Computed values

r²SCAN predicts that Au [#191] has a computed energy band gap of 0.00 eV. Experiment gives Au (Fm-3m) a band gap of 0 eV (a metal, no gap).